When LaLuS3 (Cmcm) is calculated with r2SCAN, the K0 is 79 GPa. We ran r2SCAN on IrLaLuO6 (P312, trigonal) and found that its calculated bandgap energy is 0.8 eV. When U5B2C5 (Cmmm) is calculated with r2SCAN, the volume per atom is 14 Å3/atom. We ran r2SCAN+rVV10 on GdScSi (P4/nmm, tetragonal) and found that its ρ is 5.55 g/cm3, its E_hull (compound itself excluded from the hull) is 11 meV per atom, its cohesive energy of the solid is 5.17 eV atom⁻¹ and its DOS(EF) is 0.54 per eV per atom. We ran HSE06 on Na5O4Tl (P21212, orthorhombic) and found that its calculated smallest direct band-gap energy Eg,dir is 2.30 eV. When Ba2HfO6Pb (R-3, rhombohedral) is calculated with HSE06, the calculated smallest direct band-gap energy Eg,dir is 4.09 eV, the ρ is 8.39 g/cm3 and the E_hull (compound itself excluded from the hull) is -1 meV per atom. We ran PBEsol on LaPRu (P63/mmc, hexagonal) and found that its ρ is 7.52 g/cm3 and its DOS(EF) is 0.92 per eV per atom. When NaMn2P2 (P-3m1) is calculated with r2SCAN, the formation enthalpy is -0.6 eV atom⁻¹. We ran PBE force theorem, mean field on TiFeSb (F-43m) (transition: Curie) and found that its TC (MFA, magnetic force theorem) is 424 K. When Au3Bi2NaRb2 (P21/m, monoclinic) is calculated with r2SCAN+rVV10, the calculated smallest direct band-gap energy Eg,dir is 0.75 eV. When B1 LaS is calculated with r2SCAN, the shear elastic modulus is 41 GPa and the elastic modulus (E) is 107 GPa. We ran r2SCAN on Ca2GePd3 (R-3m, rhombohedral) and found that its formation enthalpy is -0.8 eV atom⁻¹. We ran r2SCAN on B3BeZr2 (P6/mmm, hexagonal) and found that its calculated bandgap energy is 0.0 eV. When Bi2Br9K3 (P321, trigonal) is calculated with HSE06, the calculated bandgap energy is 3.4 eV. When hexagonal FeMnP (P-62m, hexagonal) is calculated with r2SCAN, the maximum magnetic moment on an individual atom is 3.14 μB, the magnetization is 1.53 T, the absolute value of the spin polarization at EF is 18 % and the FM stabilisation energy against the most favourable competing order is 157 meV per magnetic atom. Experiment gives FeMnP (Pnma) an ordered moment of 2.6 μB (for Mn). We ran HSE06 on Ag2NaS4Ta (I-42m, tetragonal) and found that its calculated smallest direct band-gap energy Eg,dir is 2.37 eV. We ran optB86b-vdW on AgSTl (C2/m, monoclinic) and found that its volume per atom is 25 Å3/atom. When huntite-type B4ErFe3O12 (R32, rhombohedral) is calculated with PBE (remark: 4f moments left out), the magnetization M is 0.0 μB per atom. We ran HSEsol on BaO2Sr (R-3m, rhombohedral) and found that its formation enthalpy is -2.7 eV atom⁻¹. We ran r2SCAN+U on Fe2O5Ti (P-1, triclinic) and found that its ρ is 4.73 g/cm3 and its E_hull (compound itself excluded from the hull) is 25 meV per atom. In experiments on Fe2O5Ti (pseudobrookite, Cmcm), the density is 4.39 g/cm³ (mineral specific gravity). We ran r2SCAN+U on K3MnNi3O8 (C2/m, monoclinic) (remark: the magnetic order is undecided) and found that its magnetization M is 0.3 μB per atom. When RbSe3Ta (Cmc21, orthorhombic) is calculated with HSEsol, the calculated bandgap energy is 0.2 eV. We ran r2SCAN+rVV10 on La4IBrCl4 (Cm) and found that its calculated bandgap energy is 0.3 eV. When AgPaSe3 (Cmcm, orthorhombic) is calculated with r2SCAN+rVV10, the volume per atom is 24 Å3/atom.